Simulation summary

EAM (force field) predicts that Pt (space group Im-3m, No. 229) has a volume of 15.0 Å³/atom. In the lab, Pt (Fm-3m) shows a volume of 15.08 Å³/atom (diffraction).

GGA-PBEsol predicts that rock-salt MgS has a bulk modulus of 79 GPa. In experiments on it, the bulk modulus is 78.9 GPa (powder, high-pressure equation of state).

PET-OMat-S+D3(BJ) (machine-learned potential) predicts that zinc-blende InP (space group F-43m, No. 216) (uniaxially strained by +2.4% along [001], zero transverse strain) has a lowest optical phonon at the zone centre (negative if imaginary) of 286.0 cm⁻¹.

GGA-PBE gives a sheet of RuNiBr₆ an electron affinity of 5.50 eV.

r2SCAN+D3(BJ) predicts that ScB₅N₆ (space group P-62m, No. 189) has a calculated smallest direct gap of 2.818 eV.

MACE-MPA-0+D3(BJ) (machine-learned potential) gives MgCdZnO3 (space group P3m1) a lowest optical phonon at the zone centre (negative if imaginary) of 50.02 cm⁻¹.

GGA-PBE gives Ba₃SrO₂I₄ (space group Cm, No. 8) (-1.2% uniaxial strain parallel to [010]) an energy relative to the unstrained cell of 0.697 meV/atom and a uniaxial stress, positive in tension of -0.493 GPa.

r²SCAN gives HfWO₅ (space group Pmn2₁, No. 31) (remark: doubtful: it includes the strain energy of another functional's geometry) a formation energy of -2.84 eV/atom.

r²SCAN gives Ti₃W₃Sb₂ (space group R32, No. 155) a formation energy of -0.16 eV/atom.

GGA-PBE predicts that LiDy₃Cr₂Co (space group Cmcm, No. 63) has a volume of 21.6 Å³/atom.

r²SCAN predicts that Al2BN3 (space group P63mc) has a lattice constant a of 2.949 Å, a lattice constant c of 14.29 Å, a density of 3.294 g/cm³ and a mean distance to the nearest neighbour of 1.719 Å.

GGA-PBEsol predicts that SiGe (space group P3m1) (-1% uniaxial strain along [0001]) has a lattice constant a of 3.939 Å, a lattice constant c of 9.521 Å, a density of 3.923 g/cm³, a mean distance to the nearest neighbour of 2.382 Å, a shortest distance from Si to its first shell of neighbours of 2.341 Å and a longest distance from Si to its first shell of neighbours of 2.404 Å.

PBE+D3(BJ) gives HfZrS₃Se (space group P3m1, No. 156) (ε_biax = +2.4% in the (0001) plane) a calculated band gap of 0.73 eV.

GGA-PBE gives GaAl₂PAs₂ (space group P3m1, No. 156) (+1.5% uniaxial strain parallel to [0001]) an electron effective mass of 0.08 m_e.

LAK gives TiGeO₄ (space group Pnc2, No. 30) (remark: doubtful) a hole mass (harmonic mean over directions) of 2.128 m_e.

WC gives YScSi₂O₇ (space group C2, No. 5) an electron effective mass of 1.84 m_e.

GGA-PBEsol gives ZrHf₃N₄ (space group R-3m, No. 166) (remark: doubtful: it includes the strain energy of another functional's geometry) a formation energy of -1.96 eV/atom.

GLLB-SC predicts that GaAlN2 (space group P3m1) has a hole mass (harmonic mean over directions) of 0.768 m_e.

GGA-PBE predicts that chalcopyrite CuGaSe2 (space group I-42d) (at 3 GPa) (remark: without LO-TO splitting) has a highest zone-center phonon of 247 cm-1. Experimentally, CuGaSe2 (I-42d) at ambient pressure has a highest zone-centre phonon of 257 cm⁻¹ (polarised infrared reflectivity).

PET-OMat-S (machine-learned potential) predicts that In₃Ga₂Al₂P₇ (space group R3m, No. 160) (ε_biax = +1.2% in the (10-10) plane) has an energy relative to the unstrained cell of 2.820 meV/atom and a mean in-plane stress, positive in tension of 1.619 GPa.

GGA-PBE predicts that CoF2 (space group P42/mnm) has a shear modulus (Hill average) of 33.13 GPa, a Young's modulus (Hill average) of 89.80 GPa, a largest spin moment on one atom of 2.590 μB and a longitudinal speed of sound in a polycrystal of 5.755 km/s. Measurements on CoF2 (P42/mnm) find a shear modulus of 39.2 GPa (single crystal, Voigt-Reuss-Hill average of measured single-crystal constants), an ordered moment of 2.57 μB (for Co, at a low temperature) and a longitudinal speed of sound of 5.438 km/s (rutile, 298 K, isotropic Hill average from single-crystal elastic constants, resonance).

r²SCAN gives a sheet of Pb₂Si₄As₃P₃ (remark: doubtful) an ionization potential of 5.51 eV.

GFN1-xTB (tight binding) gives a sheet of ZrPtS₂Se₂ (in-plane uniaxial ε = +0.75%, ⊥ shortest lattice translation) (remark: doubtful) an electron effective mass of 0.70 m_e.

PBE0 gives Cu₂PbO₂ (space group C2/c, No. 15) a calculated smallest direct gap of 2.555 eV. Measurements on it find a band gap of 1.7 eV (powder, optical measurement).

PBE+D3(BJ) gives MoSeTe (space group P6₃mc, No. 186) an elastic constant C33 of 72.05 GPa, an elastic constant C44 of 26.97 GPa, a Poisson's ratio (Hill average) of 0.192 and a hole mass (harmonic mean over directions) of 1.083 m_e.

r²SCAN gives K₂TaSbO₆ (space group Fm-3m, No. 225) a calculated smallest direct gap of 3.397 eV.

GGA-PBE predicts that AuGaTe2 (space group P4/nmm) (-1.5% biaxial strain in the (001) plane) has a density of states within about 0.2 eV of the Fermi level of 0.391 states/eV per atom and a mean in-plane stress, positive in tension of -2.257 GPa.

GGA-PBEsol gives Ta₂VC₃ (space group Immm, No. 71) (ε_biax = -2.4% in the (100) plane) a volume of 10.0 Å³/atom.

PET-OMAD-S (machine-learned potential) predicts that InSc₄AlSb₆ (space group Cm, No. 8) has a bulk modulus of 45 GPa.

PBE+D3 predicts that InGa3O6 (space group R-3) (R-3 order with 12% unlike pairs) (remark: doubtful: it includes the strain energy of another functional's geometry) has an energy relative to the R3 order of 2.263 meV/atom.

GGA-PBEsol predicts that GaAl5P3As3 (space group P3m1) (-1% biaxial strain in the (0001) plane) has an electron effective mass of 0.32 m_e.

PET-OMAD-S (machine-learned potential) gives SiGe₂ (space group P-3m1, No. 164) a formation energy of 0.01 eV/atom.